First-principles data

crystal	space group	system	experimental value	method	remark	work function Φ [eV]
tetragonal CuO(101)	#131	5.1 Å thin film	CuO (C2/c): work function 5.34 eV (photoemission)	PBE	-	5.57
monoclinic Ag₂CdSn(010)	#11	9.6 Å thin film	-	PBE	-	4.19
bcc Fe	Im-3m	(111) surface, 5.6 Å film	work function 4.81 eV ((111) face)	AM05	-	3.57
tetragonal LaMnRuSi₂(100)	#119	4.1 Å thin film	-	PBEsol	-	3.67
orthorhombic CoGeNiSi(110)	#26	8.4 Å thin film	-	LDA	-	4.76
orthorhombic CMo₂(001)	-	10.4 Å thin film	CMo2 (phase not stated): work function 4.74 eV	revPBE	-	3.15
tetragonal IrO₂(100)	#136	9.0 Å thin film	-	PBE	-	6.27
tetragonal As₂Ru₂Sr(100)	#139	6.2 Å thin film	-	r²SCAN	-	3.96
rhombohedral GeSe	#160	free-standing 2D crystal, 5-layer-thick film	GeSe (Pnma): work function 5.27 eV (photoemission)	LDA	doubtful	5.37
orthorhombic NiSi₃TiZr(010)	#38	5.6 Å thin film	-	r²SCAN	-	4.40
rhombohedral PdZn(11-20)	#166	7.1 Å thin film	-	LDA	-	4.73
rhombohedral S₂SiTa₂	#166	free-standing 2D crystal, 1-layer	-	PBE+D3(BJ)	-	5.02
Li2AgAl	F-43m	(110) surface, 4.4 Å film	-	PBE+D4	-	3.33
Ti2NbN3	I4/mmm	(001) surface, 6.4 Å film	-	r²SCAN	-	2.97
FePS3	C2/m	sheet, 2 layers	FePS3 (monoclinic layered, C2/m): work function 5.35 eV ((001) face, ARPES secondary electron cutoff)	rev-vdW-DF2	-	5.44
monoclinic C₂TaW(010)	#12	7.8 Å thin film	-	PBEsol	-	4.52
B1 NSc(001)	-	13.5 Å thin film	-	PBEsol	-	3.64
face-centered cubic Zr(001)	-	8.9 Å thin film	Zr (hcp, P63/mmc): work function 4.1 eV (298.15 K)	MS2	-	3.96
trigonal BInP₂(11-20)	#156	5.4 Å thin film	-	PBEsol	-	5.00
rhombohedral CuIn₂IrSn₂(11-20)	#166	9.0 Å thin film	-	PBE	-	4.31
orthorhombic N₂NbTa(010)	#44	4.3 Å thin film	-	PBE	-	4.92
AlB2-type MgB2	P6/mmm	(11-20) surface, 9.1 Å film	-	LDA	-	4.66
tetragonal Sb₂SnZn(110)	#122	6.6 Å thin film	-	LDA	-	4.92
cubic Cl₆K₂Mo(111)	#225	11.2 Å thin film	-	PBEsol	-	5.14
orthorhombic BNO₂	#25	free-standing 2D crystal, 3-layer-thick film	-	r2SCAN+rVV10	doubtful	7.93
monoclinic Al₄Ni₃(001)	#12	9.1 Å thin film	-	PBE	-	4.44
theta-NTa(11-20)	#187	5.9 Å thin film	NTa (phase not stated): work function 4.3 eV (film, approximate, gate metal)	PBE	-	4.38
hexagonal Na3Bi	P63/mmc	(0001) surface, 14.0 Å film	-	LDA	-	3.95
monoclinic MoSi₄W(100)	#12	7.8 Å thin film	-	PBEsol	-	4.50
TiP-type AsHf(11-20)	-	7.5 Å thin film	-	r²SCAN	-	4.11
cubic Mn(111)	#225	18.2 Å thin film	Mn (I-43m): work function 3.95 eV	revPBE	doubtful	4.92
L10 FeNi(110)	-	10.7 Å thin film	-	PBE	-	4.58